First-principles data

r2SCAN meta-GGA gives ZrSi2-type HfSi2 (+1% (010) biaxial strain) a lattice parameter a of 3.692 Å, a unit cell dimension b of 14.47 Å, a lattice parameter c of 3.678 Å, a ρ_calc of 7.932 g/cm³, a nearest-neighbor distance averaged over all atoms of 2.574 Å and a shortest Hf nearest-neighbour distance of 2.711 Å. When HfSi2 (Cmcm) is measured, a = 3.672, b = 14.57, c = 3.641 Å (diffraction, on the paper's own axes). When unstrained HfSi2 (Cmcm) is measured, the density is 7.98 g/cm³ (theoretical (fully dense)).
r2SCAN meta-GGA gives Mo3WO12 [#8] (at 2 gigapascals) a lattice parameter a of 10.67 Å, a unit cell dimension b of 10.66 Å, a lattice parameter c of 3.907 Å, a ρ_calc of 4.962 g/cm³, a nearest-neighbor distance averaged over all atoms of 1.755 Å and a shortest Mo nearest-neighbour distance of 1.724 Å.
r2SCAN meta-GGA gives CsCuS [#63] (uniaxial strain ε = +1.2% along [010]) a lattice parameter a of 5.318 Å, a unit cell dimension b of 15.10 Å, a lattice parameter c of 5.066 Å, a ρ_calc of 3.730 g/cm³, a nearest-neighbor distance averaged over all atoms of 2.624 Å and a shortest S nearest-neighbour distance of 2.148 Å.
r2SCAN meta-GGA gives In2AsSb [P4/nmm] a lattice parameter a of 5.785 Å, a lattice parameter c of 6.397 Å, a ρ_calc of 6.612 g/cm³ and a nearest-neighbor distance averaged over all atoms of 2.803 Å.
HSE06 hybrid DFT predicts that SnSi3 [#44] (uniaxial strain ε = +1.6% along [001]) has a lattice parameter a of 4.010 Å, a unit cell dimension b of 13.23 Å, a lattice parameter c of 7.096 Å, a ρ_calc of 3.581 g/cm³, a nearest-neighbor distance averaged over all atoms of 2.424 Å and a shortest Si nearest-neighbour distance of 2.374 Å.
r2SCAN meta-GGA gives AuCoO2 [#166] a lattice parameter a of 2.887 Å, a lattice parameter c of 18.26 Å, a ρ_calc of 10.88 g/cm³ and a nearest-neighbor distance averaged over all atoms of 1.962 Å.
r2SCAN meta-GGA predicts that In2Ga3P4Sb [#160] (+1.6% (0001) biaxial strain) has a lattice parameter a of 4.148 Å, a lattice parameter c of 49.76 Å, a ρ_calc of 4.600 g/cm³, a nearest-neighbor distance averaged over all atoms of 2.458 Å, a shortest In nearest-neighbour distance of 2.547 Å and a maximum first-shell In–neighbour separation r_max of 2.565 Å.
r2SCAN meta-GGA gives L12 TiIr3 [Pm-3m] a lattice parameter a of 3.851 Å, a ρ_calc of 18.16 g/cm³, a nearest-neighbor distance averaged over all atoms of 2.723 Å and a mean nearest-neighbour (NN) distance of titanium for a coordination number of 12 of 2.723 Å. As measured, TiIr3 (Pm-3m) has a = 3.845 Å (diffraction).
HSE06 hybrid DFT predicts that CdZn2SSe2 [#44] has a lattice parameter a of 4.067 Å, a unit cell dimension b of 12.15 Å, a lattice parameter c of 5.786 Å, a ρ_calc of 5.030 g/cm³, a nearest-neighbor distance averaged over all atoms of 2.423 Å and a mean nearest-neighbour (NN) distance of zinc for a coordination number of 4 of 2.443 Å.
DFT (PBEsol) predicts that Ga3Bi3Te4Se2 [#2] has a lattice parameter a of 7.414 Å, a unit cell dimension b of 7.455 Å, a lattice parameter c of 7.470 Å, a ρ_calc of 7.412 g/cm³ and a nearest-neighbor distance averaged over all atoms of 2.947 Å.
r2SCAN meta-GGA predicts that Cd4Mg2STe5 [#156] has a lattice parameter a of 4.524 Å, a lattice parameter c of 22.27 Å, a ρ_calc of 4.916 g/cm³ and a nearest-neighbor distance averaged over all atoms of 2.748 Å.
r2SCAN meta-GGA gives Mg2Cd3Se5 [#119] (-0.5% (001) biaxial strain) a lattice parameter a of 4.271 Å, a lattice parameter c of 30.38 Å, a ρ_calc of 4.679 g/cm³, a nearest-neighbor distance averaged over all atoms of 2.605 Å, a shortest Cd nearest-neighbour distance of 2.648 Å and a maximum first-shell Cd–neighbour separation r_max of 2.653 Å.
r2SCAN meta-GGA gives AuIn2 [Fm-3m] a lattice parameter a of 6.579 Å, a ρ_calc of 9.952 g/cm³, a nearest-neighbor distance averaged over all atoms of 2.849 Å and a mean nearest-neighbour (NN) distance of gold for a coordination number of 8 of 2.849 Å. As measured, AuIn2 (Fm-3m) has a = 6.5 Å (C1 (fluorite or antifluorite type)) and a density of 10.3 g/cm³.
r2SCAN meta-GGA gives V3Mo2 [#166] (uniaxial strain ε = -1.5% along [0001]) a lattice parameter a of 4.266 Å, a lattice parameter c of 13.40 Å, a ρ_calc of 8.134 g/cm³, a nearest-neighbor distance averaged over all atoms of 2.605 Å, a shortest Mo nearest-neighbour distance of 2.599 Å and a maximum first-shell Mo–neighbour separation r_max of 2.668 Å.
HSE06 hybrid DFT gives LiO [#187] a lattice parameter a of 3.101 Å, a lattice parameter c of 3.942 Å, a ρ_calc of 2.320 g/cm³, a nearest-neighbor distance averaged over all atoms of 1.779 Å, a shortest Li nearest-neighbour distance of 1.942 Å and a maximum first-shell Li–neighbour separation r_max of 2.166 Å. In the lab, LiO (P63/mmc) shows a density of 2.3 g/cm³.
r2SCAN meta-GGA predicts that Pd5Cd [#10] has a lattice parameter a of 3.877 Å, a unit cell dimension b of 3.988 Å, a lattice parameter c of 6.326 Å, a ρ_calc of 11.49 g/cm³, a nearest-neighbor distance averaged over all atoms of 2.767 Å and a mean nearest-neighbour (NN) distance of cadmium for a coordination number of 12 of 2.810 Å.